Computed values

orthorhombic SrZnGa2Sn in Imm2 was studied in r2SCAN, where its mean density of states in a window of roughly ±0.4 eV centred on EF equals 0.216 states/eV per atom.

Within MACE-MPA-0 (machine-learned potential), hexagonal Zr6VGa2 in P-62m is found to have a shear modulus (VRH average) of 33.47 GPa, an E_VRH of 89.31 GPa, a C11 of 140.8 GPa, a C12 of 61.65 GPa, a C13 of 80.68 GPa and a C33 of 93.00 GPa.

Within PBEsol, hexagonal La3RhIn3Sn2 in P-62m is found to have a mean density of states in a window of roughly ±0.2 eV centred on EF of 0.407 states/eV per atom, a shear modulus (VRH average) of 43.43 GPa, an E_VRH of 107.9 GPa, a C11 of 114.1 GPa, a C12 of 41.20 GPa and a C13 of 48.90 GPa.

Within PBEsol, Al2Si2S3O3 in P1 (remark: doubtful: the cell and its end members may not have kept one structure) is found to have an enthalpy of mixing ΔH_mix from the P-31m end members AlSiO3 and AlSiS3 of 98.65 meV/atom.

Co substituting for Ge (site 1 of 2) in Pt2Ge in P31m (1 in 9) was studied in r2SCAN, where its mean density of states in a window of roughly ±0.4 eV centred on EF equals 0.400 states/eV per atom, its spin polarisation of the electronic states near the Fermi level equals -22.93 %, its total magnetization of the cell equals 3.247 μB and its maximum site-projected spin moment equals 2.254 μB.

orthorhombic NiSiSe in Pca2_1 was studied in PET-OMat-S (machine-learned potential), where its bulk modulus K equals 113 GPa.

The (100) surface of NaCoF3 in Pnma (11.2 Å film) was studied in r2SCAN (remark: not the ground state), where its E_surf equals 0.65 J/m².

Within r2SCAN, a lead atom occupying an aluminum lattice site (5-fold site) in orthorhombic Ba2MgAl3Ge4 in C222 (1 in 9) is found to have a lattice parameter along the a axis of 6.783 Å, a b-axis lattice constant of 6.797 Å, a c lattice constant of 10.42 Å, a mean distance between the dopant and its 5 nearest neighbours of 2.920 Å and an atomic volume change ΔΩ/Ω0 of 2.788 %.

Within r²SCAN+rVV10, rhombohedral SnBiSe3 in R-3 is found to have a lowest photon energy hν with α ≥ 10 μm⁻¹ of 1.531 eV, a 589 nm reflectivity of 39.56 %, a refractive index at a wavelength of 589 nm of 4.213, an optical extinction coefficient at a wavelength of 589 nm of 0.842, a refractive index at a wavelength of 193 nm of 1.428 and an optical extinction coefficient at a wavelength of 193 nm of 1.815.

Zr3IrNi2Zn3 in P-62m was studied in HSE06, where its mean density of states in a window of roughly ±0.4 eV centred on EF equals 0.542 states/eV per atom.

The (110) surface of V2MoRu3 in P4/mmm (8.2 Å film) was studied in r2SCAN, where its calculated band gap equals 0.00 eV.

Within PBEsol, an iodine atom occupying a sulfur lattice site (site 2 of 3) in orthorhombic AgCu2PS4 in Pmn2_1 (1 in 16) is found to have a total magnetization of the cell of 0.998 μB and a maximum site-projected spin moment of 0.183 μB.

Pd3Ni3AgAu2In6 in R3 was studied in LDA (remark: doubtful: it includes the strain energy of another functional's geometry), where its enthalpy of mixing ΔH_mix from the P3m1 end members PdNiAuIn2 and PdNiAgIn2 equals 0.390 meV/atom.

Within PBEsol, Cd2HgS3 in P3m1 is found to have a ΔEf of -0.47 eV/atom.

the (100) tetragonal CdHg2Zn2Se5 surface in I-4m2 (6.3 Å film) was studied in HISS, where its ionization potential (IP) equals 6.18 eV.

Within r2SCAN, Cu4O3 in I41/amd is found to have a mean density of states in a window of roughly ±0.4 eV centred on EF of 0.173 states/eV per atom, a spin polarisation of the electronic states near the Fermi level of -7.74 % and a maximum site-projected spin moment of 0.627 μB. In experiments on it, the ordered moment is 0.46 μB (for Cu, on Cu²⁺, the only magnetic site, by neutron diffraction, on a natural single crystal).

monoclinic KNa2Au3C6 in C2/m was studied in SOGGA, where its electron band mass equals 0.31 m_0.

Within PBEsol, ThCr2Si2-type TbFe2Ge2 is found to have a net spin moment of 1.37 Bohr magnetons per atom. Experiment gives it a saturation moment per atom of 1.7 μB (in a saturating field, along c, 2 K, SQUID magnetisation at 70 kOe).

Within r2SCAN, a neutral strontium vacancy in trigonal Sr3PdSn3Bi2 in P31m (27-atom cell) is found to have a mean outward NN displacement Δr around the defect of -0.049 Å and a displacement d_max of the most displaced host atom of 0.109 Å.

Ca substituting for Pd in PdSe2 in Pa-3 (1 in 16) was studied in LDA, where its mean density of states in a window of roughly ±0.4 eV centred on EF equals 0.549 states/eV per atom.

C substituting for Se (site 3 of 3) in MgCu2SiSe4 in Pmn21 (1 in 16) was studied in r2SCAN, where its lattice parameter along the a axis equals 7.884 Å, its b-axis lattice constant equals 6.784 Å, its c lattice constant equals 6.368 Å, its mean distance between the dopant and its 4 nearest neighbours equals 1.945 Å and its atomic volume change ΔΩ/Ω0 equals -3.130 %.

Within BEEF-vdW, the (110) tetragonal Ti4WCo3 surface in P4/mmm (4.3 Å film) (remark: doubtful: it includes the strain energy of another functional's geometry) is found to have an E_surf of 2.12 J/m².

Within LDA, a tantalum atom occupying an yttrium lattice site in A-type yttrium oxide in P-3m1 (1 in 18) is found to have a total magnetization of the cell of 2 μB and a maximum site-projected spin moment of 1.151 μB.

Within HLE16, the (100) surface of InGaSSe in Pmn21 (3.9 Å film) is found to have an ionization potential (IP) of 6.93 eV.